formula & space group & system & experimental value & method & remark & result \\
\hline
monoclinic Co1 Ge2 Ir2 Pt1 Si6 & Pm, #6 & under biaxial strain of -3% in the (001) plane, other dimensions fixed & - & PBEsol & - & calculated band gap 0.00 eV \\
monoclinic C14H20CuF12N2O2 & P2/c, #13 & external pressure of 1.5 GPa & - & LDA & - & net moment 0.02 μB per atom \\
rhombohedral S1 Sb1 Sc2 & R-3m, #166 & - & - & HSE06 & - & calculated band gap 0.00 eV \\
orthorhombic ordered AlP0.875As0.125 & Fmm2, #42 & - & - & PBEsol & - & energy of formation -0.56 eV per atom \\
hexagonal Co1 Si1 Ti1 & P-62m, #189 & - & - & r2SCAN & - & density of states within about 0.2 eV of the Fermi level 0.656 states/eV per atom \\
monoclinic ordered GeSe0.25Te0.75 & Pm, #6 & external pressure of 2 GPa & - & r2SCAN & - & volume 25.6 Å³ per atom \\
tetragonal Pd8 Tl1 & I4/mmm, #139 & - & - & PBEsol & - & volume 15.2 Å³ per atom \\
orthorhombic Sb1 Sc2 Sn1 & Cmcm, #63 & - & - & r2SCAN-L & - & energy of formation -0.82 eV per atom \\
KMnBiCl6 & P312 & spins alternating (0001) planes & - & r2SCAN & - & density 3.137 g/cm³; mean distance to the nearest neighbour 2.631 Å \\
cubic Al3 Fe5 & Im-3m, #229 & biaxially strained by -1% in the (001) plane & - & HSEsol & - & net moment 1.59 μB per atom \\
monoclinic H2 Hf1 Se2 & C2/m, #12 & - & - & r2SCAN+D3(BJ) & - & shear modulus (Hill average) 12.79 GPa; Young's modulus (Hill average) 30.72 GPa; Poisson's ratio (Hill average) 0.201 \\
orthorhombic Ni3 Te2 & Cmcm, #63 & - & - & BEEF-vdW & - & density of states within about 0.2 eV of the Fermi level 0.738 states/eV per atom \\
monoclinic C6 Cl4 S4 & P21/c, #14 & - & - & r2SCAN+D3(BJ) & - & lowest optical phonon at the zone centre (negative if imaginary) 24.76 cm⁻¹ \\
Sb2SSe2 & R3m & - & - & LDA & - & mean electron mass 0.22 electron masses \\
monoclinic Cl2 Mn1 O2 Sn2 & C2/m, #12 & magnetic ordering: 120° spiral & - & rev-vdW-DF2 & - & mean distance to the nearest neighbour 2.255 Å \\
monoclinic Cd2 S3 Sn1 & C2/m, #12 & atomic ordering with C2/m symmetry & - & HSE06 & - & calculated band gap 0.67 eV \\
tetragonal Al2 Ru1 & I4/mmm, #139 & biaxially strained by +0.75% in the (100) plane & - & PBEsol & - & energy relative to the unstrained cell 1.509 meV/atom; mean in-plane stress, positive in tension 2.442 GPa \\
orthorhombic In1 O4 W1 & Cmmm, #65 & uniaxial strain ε = +1% along [010] & - & HSE06 & - & calculated band gap 0.00 eV \\
trigonal F6 Mn1 Sr1 & P312, #149 & - & - & PBEsol & doubtful & hole mass (harmonic mean over directions) 6.190 m_e \\
cubic perovskite SrSnO3 & - & biaxially strained by +1.5% in the (111) plane & unstrained SrSnO3 (Pnma): volume = 13.13 Å³/atom (diffraction) & BLYP+D3(BJ) & - & volume 14.3 Å³ per atom \\
hexagonal Ni5 Si1 & P-62m, #189 & - & - & AM05 & doubtful: it includes the strain energy of another functional's geometry & energy of formation -0.36 eV per atom \\
triclinic C7H6N4Te3 & P-1, #2 & - & - & r2SCAN+D3(BJ) & doubtful: two programs disagree under rVV10 & hole mass (harmonic mean over directions) 1.364 m_e \\
monoclinic Ni3 Pt4 W2 & C2/m, #12 & uniaxial strain ε = +2.4% along [100] & - & HSE06 & - & density of states within about 0.2 eV of the Fermi level 0.349 states/eV per atom \\
orthorhombic Cu1 Pt1 Rh1 Ti1 & Pmmm, #47 & external pressure of 6 GPa & - & r2SCAN & - & longest distance from Ti to its first shell of neighbours 2.775 Å; change in volume -2.483 % \\
gupeiite (Fe3Si) & - & - & saturation moment per atom = 1.21 μB (D0_3 (AlFe3 type), 6.5 K) & r2SCAN+SOC & - & net moment 1.64 μB per atom \\
tetragonal Al4 Ga2 P3 Sb3 & P-4m2, #115 & biaxially strained by -2.4% in the (001) plane & - & HSE06 & - & lattice constant a 4.003 Å; lattice constant c 17.85 Å; density 4.096 g/cm³; mean distance to the nearest neighbour 2.447 Å; shortest distance from Ga to its first shell of neighbours 2.404 Å; longest distance from Ga to its first shell of neighbours 2.585 Å \\
trigonal Bi4 Cd5 Sr1 & P-3m1, #164 & - & - & HSE06 & - & calculated band gap 0.00 eV \\
rhombohedral As5 Ga5 In2 Sb2 & R3m, #160 & external pressure of 4 GPa & - & r2SCAN & - & lattice constant a 4.113 Å; lattice constant c 70.70 Å; density 5.753 g/cm³; mean distance to the nearest neighbour 2.469 Å; shortest distance from Ga to its first shell of neighbours 2.407 Å; longest distance from Ga to its first shell of neighbours 2.587 Å \\
cubic Ag1 Bi1 Br6 Rb2 & Fm-3m, #225 & uniaxial strain ε = -2% along [111] & - & HSE06@PBE & - & calculated band gap 2.08 eV \\
hexagonal Al1 Mn1 Pt1 & P63/mmc, #194 & - & - & MACE-MPA-0 (machine-learned potential) & - & shear modulus (Hill average) 46.67 GPa; Young's modulus (Hill average) 126.9 GPa; elastic constant C11 278.0 GPa; elastic constant C12 155.2 GPa; elastic constant C13 81.59 GPa; elastic constant C33 207.2 GPa \\
Hf2Zr2C2SeS & P-6m2 & P-6m2 order with 37% unlike pairs & - & LDA & - & density of states within about 0.4 eV of the Fermi level 0.214 states/eV per atom \\
orthorhombic Fe1 La3 O6 & Cmc21, #36 & NSP calculation & - & HSE06 & doubtful: it includes the strain energy of another functional's geometry & energy relative to the ferromagnetic start 3784 meV per Fe atom \\